Simulation summary

compound, space group, case, method, remark, result, experiment
N3 Ta2 Ti1, "Amm2, #38", -, HISS+SOC, -, "near-Fermi-level density of states (DOS, window half-width ≈ 0.2 eV) 0.315 states/eV per atom", -
Bi2 Hg1 In1 Sb2, "Pm, #6", -, SOGGA, -, "near-Fermi-level density of states (DOS, window half-width ≈ 0.2 eV) 0.490 states/eV per atom", -
Ca1 P3 Rh4, "P4/mmm, #123", -, hybrid DFT (HSE06), -, "near-Fermi-level density of states (DOS, window half-width ≈ 0.2 eV) 0.264 states/eV per atom", -
Br6 Na2 Th1, "P-31m, #162", -, PET-OMat-S+D3(BJ) (machine-learned potential), -, E_form -1.94 eV per atom, -
As2 La1 Ni1 Ti1, "I-4m2, #119", -, PBEsol+DMFT, -, highest long-lived on-site d-electron moment in the paramagnetic (PM) phase 0.221 Bohr magnetons; max. instantaneous d moment 1.623 Bohr magnetons; mass enhancement factor 1.187, -
Al1 In1 Ni1 Pd1, "F-43m, #216", -, HSEsol, -, volume per atom 14.4 Å³/atom, -
Co1 Pt2 Sn1, "P4/mmm, #123", -, hybrid DFT (HSE06), "not the ground state; doubtful: the run may have ended in a false, metastable or unconverged electronic or spin state", E_form -0.50 eV per atom, -
4H-SnS2, "P63mc, #186", -, r2SCAN+rVV10, -, calculated band gap Eg 1.56 eV, "band gap = 2.22 eV (4-layer polytype, optical absorption)"
trigonal Se, -, "uniaxially strained by +3% along [0001], zero transverse strain", r2SCAN+D3(BJ), -, energy difference ΔE with respect to the unstrained lattice 6.691 meV/atom; applied uniaxial stress (σ > 0 for tension) 2.613 GPa, -
Cd1 Se4 Te1 Zn4, "Imm2, #44", 0.5 GPa, hybrid DFT (HSE06), without LO-TO splitting, highest phonon wavenumber at q = 0 (without LO–TO splitting) 231 cm⁻¹, -
Ti2AlSiGe, Imm2, -, hybrid DFT (HSE06), -, incompressibility 140 GPa, -
Cd1 Mg4 Rh1, "P4/mmm, #123", -, AM05, -, "near-Fermi-level density of states (DOS, window half-width ≈ 0.2 eV) 0.332 states/eV per atom", -